1. ordered GeS0.5Se0.5 (R-3m), at 4 GPa: DFT-r2SCAN volume 19.8 Å^3/atom
2. GaAlSb2 (Cm): r2SCAN+D3(BJ) volume 28.8 Å^3/atom
3. ZnNiLa2S6 (R-3): PET-OMAD-S (machine-learned potential) volume 19.1 Å^3/atom
4. NbTi3ZrN5 (I4mm): MACE-MPA-0 (machine-learned potential) volume 10.5 Å^3/atom
5. Mg4CBr4 (I4/mmm), at 6 GPa: SevenNet-l3i5 (machine-learned potential) volume 18.7 Å^3/atom
6. WTaC2 (P-6m2): PET-OMat-S (machine-learned potential) volume 12.7 Å^3/atom
7. ordered InAs0.75Sb0.25 (Cm): DFT-PBEsol volume 29.8 Å^3/atom
8. SiGe (P2/c), +4.5% biaxial strain in the (001) plane: DFT-PBE volume 18.5 Å^3/atom
9. ordered CdSe0.75Te0.25 (P3m1): DFT (LDA) volume 29.0 Å^3/atom
10. AlGaO3 (Cm), +1.5% biaxial strain in the (001) plane: DFT-PBEsol volume 10.2 Å^3/atom
11. TiVO3 (R-3): SevenNet-0 (machine-learned potential) (remark: not the ground state) volume 10.9 Å^3/atom
12. ordered Mg0.5Zn0.5O (P3m1), +1% uniaxial strain along [0001]: rigid-ion Morse (force field) volume 11.9 Å^3/atom
13. Fe2RhCo (Cmcm), +1.5% biaxial strain in the (001) plane: PET-OMat-S (machine-learned potential) volume 12.8 Å^3/atom
14. NbTaGe2 (Pmm2): PW91 volume 17.2 Å^3/atom
15. Mn2BaP2 (I4/mmm): DFT-PBEsol volume 17.7 Å^3/atom
16. rock salt titanium monocarbide (Fm-3m): SCAN volume 10.1 Å^3/atom; vs observed: volume 10.13 Å³/atom (diffraction)
17. Nb3TiHf2N6 (P3m1), +3% uniaxial strain along [11-20]: DFT (LDA) volume 10.5 Å^3/atom
18. HfGeW2O10 (Pmm2): DFT-PBEsol volume 12.5 Å^3/atom
19. Ca3AsBr3 (Pm-3m): PET-MAD-S 1.6 (machine-learned potential) volume 29.7 Å^3/atom
20. BiAgPBr (Pm), at 1.5 GPa: DFT (LDA) volume 22.6 Å^3/atom
21. wurtzite gallium(III) arsenide, +1% biaxial strain in the (10-10) plane: DFT-PBEsol volume 23.0 Å^3/atom; vs observed: unstrained GaAs (F-43m): volume 22.59 Å³/atom (diffraction)
22. Sn2Cd3Ag3 (Pmm2): DFT-PBEsol volume 20.7 Å^3/atom
23. ordered Sc0.5Ga0.5N (P4/mmm): SCAN volume 10.6 Å^3/atom
24. ordered Ga0.5Al0.5N (Pmn2_1): PET-MAD-S 1.6 (machine-learned potential) volume 10.9 Å^3/atom